DFT results

Formula & Symmetry & Case & Theory & Volume [Å³ per atom] & experiment \\
\hline
BaRu2Sb2 & I4/mmm & - & r²SCAN & 24.6 & - \\
In$_{16}$ON$_{16}$ & #1 & no spin & r²SCAN & 15.4 & - \\
SnGeTe2 & Pm & - & r²SCAN & 31.1 & - \\
ScFeO$_3$ & #62 & - & r²SCAN & 10.2 & - \\
AlNi$_6$Si & #123 & - & OFR2 & 10.6 & - \\
PtAgAsS$_2$ & #36 & - & r²SCAN & 19.4 & - \\
Zn$_2$AgBO$_4$ & #82 & - & r²SCAN & 10.6 & - \\
PbZrO3 & Amm2 & - & r²SCAN+rVV10 & 14.5 & volume = 14.36 Å³/atom (diffraction) \\
AlCo$_6$Ge & #225 & - & r²SCAN & 11.6 & - \\
CrZr3(P2O7)4 & P1 & - & r²SCAN & 14.2 & - \\
PdNa$_2$Se$_2$ & #36 & - & r²SCANh & 22.4 & - \\
IrO2 & Pa-3 & - & r²SCAN & 9.7 & IrO2 (P42/mnm): volume = 10.68 Å³/atom (diffraction) \\